First-principles data

SCC-DFTB (tight binding) gives 4H-Ag (-0.75% [1-100] uniaxial strain) (remark: without LO-TO splitting) an ω$_{max}$(Γ) of 106 cm⁻¹.

MACE-MPA-0 (machine-learned potential) predicts that Mg3HgZn2O6 in Cm (remark: without LO-TO splitting) has an ω$_{max}$(Γ) of 572 cm⁻¹.

PET-MAD-S 1.6 (machine-learned potential) predicts that rhombohedral C$_2$ScV in R-3m, rhombohedral (remark: without LO-TO splitting) has an ω$_{max}$(Γ) of 739 cm⁻¹.

PET-MAD-S 1.6 (machine-learned potential) predicts that tetragonal O$_3$W in P4/nmm, tetragonal (remark: without LO-TO splitting) has an ω$_{max}$(Γ) of 1023 cm⁻¹.

PBEsol predicts that tetragonal BrCs$_3$I$_2$ in P4/mmm, tetragonal (remark: without LO-TO splitting) has an ω$_{max}$(Γ) of 88 cm⁻¹.

r2SCAN predicts that KNbO3 in P4mm (remark: without LO-TO splitting) has an ω$_{max}$(Γ) of 618 cm⁻¹. Experiment gives KNbO3 (orthorhombic perovskite, Amm2) a highest zone-centre phonon of 602 cm⁻¹ (ceramic, 300 K, Raman scattering).

PBEsol predicts that orthorhombic GeO$_4$Si in C222$_1$, orthorhombic (ε$_{biax}$ = +0.5% in the (010) plane) (remark: without LO-TO splitting) has an ω$_{max}$(Γ) of 1091 cm⁻¹.

GFN1-xTB (tight binding) predicts that graphite (C) in P6$_3$/mmc, hexagonal (ε$_{biax}$ = -2.4% in the (0001) plane) (remark: without LO-TO splitting) has an ω$_{max}$(Γ) of 1663 cm⁻¹. In the lab, unstrained C (hexagonal graphite, P63/mmc) shows a highest zone-centre phonon of 1588 cm⁻¹ (infrared spectroscopy).

MACE-MPA-0 (machine-learned potential) gives ScPb2AsO6 in Fm-3m (remark: without LO-TO splitting) an ω$_{max}$(Γ) of 707 cm⁻¹.

rigid-ion Morse (force field) predicts that rhombohedral MgO$_3$Si in R32, rhombohedral (remark: without LO-TO splitting) has an ω$_{max}$(Γ) of 914 cm⁻¹. When MgO3Si (R-3) is measured, the highest zone-centre phonon is 802 cm⁻¹ (powder, 293 K, Raman spectroscopy).

MACE-MPA-0 (machine-learned potential) predicts that rhombohedral BaHfO$_2$ in R3m, rhombohedral (remark: without LO-TO splitting) has an ω$_{max}$(Γ) of 569 cm⁻¹.

PBE predicts that Cu3Au-type InNi$_3$ (remark: without LO-TO splitting) has an ω$_{max}$(Γ) of 240 cm⁻¹.

PBEsol predicts that α-N$_4$Si$_3$ in P31c, trigonal (remark: without LO-TO splitting) has an ω$_{max}$(Γ) of 1013 cm⁻¹. Experimentally, it has a highest zone-centre phonon of 1034 cm⁻¹ (powder, Raman spectroscopy at room temperature).

MACE-MPA-0+D3(BJ) (machine-learned potential) gives hexagonal-diamond Ge ((10-10) biaxial strain, ε$_∥$ = -2.4%, ε$_⊥$ = 0) (remark: without LO-TO splitting) an ω$_{max}$(Γ) of 307 cm⁻¹. In experiments on unstrained Ge (4-layer polytype, P63/mmc), the highest zone-centre phonon is 299 cm⁻¹ (powder, Raman).

PET-OMAD-S (machine-learned potential) gives an atomically thin sheet of GeSb$_2$SeTe$_3$ (strained +4% along both in-plane axes) (remark: without LO-TO splitting) an ω$_{max}$(Γ) of 165 cm⁻¹.

r2SCAN+D3(BJ) predicts that orthorhombic Al$_2$LuO$_6$Y in Imm2, orthorhombic (remark: without LO-TO splitting) has an ω$_{max}$(Γ) of 788 cm⁻¹.

PBE predicts that Ba2SnTiO6 in Fm-3m (remark: without LO-TO splitting) has an ω$_{max}$(Γ) of 715 cm⁻¹.

PET-OMAD-S (machine-learned potential) predicts that hexagonal CuLi$_2$S$_2$Tl in P-6m2, hexagonal (remark: without LO-TO splitting) has an ω$_{max}$(Γ) of 327 cm⁻¹.

PET-OMAD-S (machine-learned potential) predicts that rhombohedral Si$_3$Sn in R3m, rhombohedral (+1.5% [11-20] uniaxial strain) (remark: without LO-TO splitting) has an ω$_{max}$(Γ) of 451 cm⁻¹.

SevenNet-0 (machine-learned potential) gives orthorhombic Be$_3$O$_4$Zn in Amm2, orthorhombic (remark: without LO-TO splitting) an ω$_{max}$(Γ) of 865 cm⁻¹.

PBEsol gives cubic Be$_2$Ge in Fm-3m, cubic (ε$_{biax}$ = +0.75% in the (110) plane) (remark: without LO-TO splitting) an ω$_{max}$(Γ) of 386 cm⁻¹.

SevenNet-0 (machine-learned potential) gives alpha-cristobalite O$_2$Si (remark: without LO-TO splitting) an ω$_{max}$(Γ) of 1168 cm⁻¹. Experimentally, it has a highest zone-centre phonon of 1196 cm⁻¹ (powder, infrared spectroscopy).

PBE gives tetragonal N$_4$NbTi$_3$ in P4/mmm, tetragonal (remark: without LO-TO splitting) an ω$_{max}$(Γ) of 572 cm⁻¹.

SevenNet-0 (machine-learned potential) gives trigonal Nb$_2$O$_6$Sn in P-3m1, trigonal (remark: without LO-TO splitting) an ω$_{max}$(Γ) of 715 cm⁻¹.